Calculated properties

r²SCAN run on GaLa2Li2Y4 [I4/mmm, No. 139] finished: theoretical band gap = 0.00 eV
HSE06 run on RbHg3Cd3GeAs3S12 [R3] finished: theoretical band gap = 2.62 eV
HSE06 run on Bi2ORb6 [R-3, No. 148] finished: theoretical band gap = 0.41 eV
r2SCAN+rVV10 run on N2YZr [P63/mmc, No. 194] finished: theoretical band gap = 0.00 eV
r²SCAN run on FeGaGeZn [P42nm, No. 102] finished: theoretical band gap = 0.00 eV
HSE06 run on AgAlSi2As4 [I-42m] finished: theoretical band gap = 0.56 eV
r²SCAN run on Mg3P2Pd [P-4m2, No. 115] finished: theoretical band gap = 0.71 eV
HSEsol run on CrSe2Zn [P-4m2, No. 115] finished: theoretical band gap = 0.00 eV
DD-r2SCANH with spin-orbit coupling run on F6Mg2Zn [Cmmm, No. 65] finished: theoretical band gap = 11.33 eV
HSE06 run on InAl3As4 [R3m] finished: theoretical band gap = 1.66 eV
HSE06 run on BaO6PbTi2 [Amm2, No. 38] finished: theoretical band gap = 3.69 eV
an optimally tuned hybrid with spin-orbit coupling run on Li2Cd3Cl8 [C2/m] finished: theoretical band gap = 6.85 eV
vdW-DF-cx run on lead disulfide [P-3m1, No. 164] finished: theoretical band gap = 0.00 eV
DD-r2SCANH with spin-orbit coupling run on aluminium arsenide [P42/mnm, No. 136] finished: theoretical band gap = 2.31 eV [experiment: AlAs (F-43m): band gap 2.16 eV]
HSE06 run on K2NaO4P [Pnma, No. 62] finished: theoretical band gap = 6.09 eV
HSE06+D3 run on HgSb2 [R-3m, No. 166] finished: theoretical band gap = 0.00 eV